DFT results

When BaI₂O₆ [C2/c, no. 15] is calculated with r²SCANh, the ΔEf is -1.11 eV atom⁻¹. In the lab, it shows a formation enthalpy of -1027 kJ/mol (compiled standard thermochemical table).
When Cu2Fe3S10 [P1] is calculated with r2SCAN, the ΔEf is -0.34 eV atom⁻¹.
When LaPtSn [P-62m] is calculated with PBEsol, the ΔEf is -1.08 eV atom⁻¹.
We ran r²SCANh on wurtzite OZn and found that its ΔEf is -1.67 eV atom⁻¹. In the lab, it shows a formation enthalpy of -348.11 kJ/mol (298 K).
We ran HSE06 on indium β-alumina (Al₁₁InO₁₇) and found that its ΔEf is -3.01 eV atom⁻¹.
We ran r2SCAN on Ni3Cu5 [R-3m] and found that its ΔEf is 0.01 eV atom⁻¹.
When AlSiO3 [P-31m] is calculated with r2SCAN, the ΔEf is -2.77 eV atom⁻¹.
When Sn4Se4I [I4/m] is calculated with r²SCAN+rVV10, the ΔEf is -0.43 eV atom⁻¹.
We ran r2SCAN on PbTe₄Y₅ [I4/m, no. 87] and found that its ΔEf is -1.42 eV atom⁻¹.
When Gd₂O₁₅W₄ [P1̄, no. 2] is calculated with r²SCAN+U+rVV10, the ΔEf is -2.59 eV atom⁻¹.
When Y12Co6Cu [Im-3] is calculated with r2SCAN, the ΔEf is -0.04 eV atom⁻¹.
When CuRbSe₄Sm₂ [Cmcm, no. 63] is calculated with HSE06, the ΔEf is -1.74 eV atom⁻¹.
When Ca₂PbSnTe₄ [R3̄m, no. 166] is calculated with r²SCAN+rVV10, the ΔEf is -1.12 eV atom⁻¹.
When Bi₂PbSe₄ [R3̄m, no. 166] is calculated with r²SCAN+rVV10, the ΔEf is -0.50 eV atom⁻¹.
We ran r2SCAN on TiMo6Ru [P4/mmm] and found that its ΔEf is 0.02 eV atom⁻¹.
We ran r2SCAN on As₂CrTi [Pmma, no. 51] and found that its ΔEf is -0.71 eV atom⁻¹.
When BrCaCl₂Rb [P4mm, no. 99] is calculated with r²SCAN+rVV10, the ΔEf is -2.48 eV atom⁻¹.
When Mg₄STe₃ [Pmm2, no. 25] is calculated with r²SCAN+rVV10, the ΔEf is -1.15 eV atom⁻¹.
When Ga₂S₅ [C2/c, no. 15] is calculated with HSE06+D3, the ΔEf is -0.52 eV atom⁻¹.
When Hf3ZrN [C2/m] is calculated with r2SCAN, the ΔEf is -0.84 eV atom⁻¹.
We ran r²SCAN+rVV10 on K₆MgTe₄ [P6₃mc, no. 186] and found that its ΔEf is -1.24 eV atom⁻¹.
When InLa₂Ni₂ [P4/mbm, no. 127] is calculated with r2SCAN, the ΔEf is -0.44 eV atom⁻¹.
When CaGaP [Cmcm, no. 63] is calculated with r2SCAN, the ΔEf is -0.95 eV atom⁻¹.
When Ca₃Pd₂ [I4/mmm, no. 139] is calculated with r²SCAN+rVV10, the ΔEf is -0.53 eV atom⁻¹.
When GaInTe₄Zn [I4̄, no. 82] is calculated with r²SCAN+rVV10, the ΔEf is -0.46 eV atom⁻¹.
When La2Hg3 [I4/mmm] is calculated with r2SCAN, the ΔEf is -0.54 eV atom⁻¹.
When La₃O₂Sn [I4/mmm, no. 139] is calculated with r2SCAN, the ΔEf is -2.40 eV atom⁻¹.
We ran r2SCAN on In₃O₂Y₉ [P3̄m1, no. 164] and found that its ΔEf is -1.21 eV atom⁻¹.
When RbSr2BiO5 [Immm] is calculated with r2SCAN, the ΔEf is -2.11 eV atom⁻¹.
When double perovskite O₆RuSr₂Tb is calculated with r2SCAN, the ΔEf is -2.73 eV atom⁻¹.
We ran r²SCAN+U on NiO₆Sr₂U [P2₁/c, no. 14] and found that its ΔEf is -3.02 eV atom⁻¹.
We ran r2SCAN on Ba₂IrO₃ [Immm, no. 71] and found that its ΔEf is -2.12 eV atom⁻¹.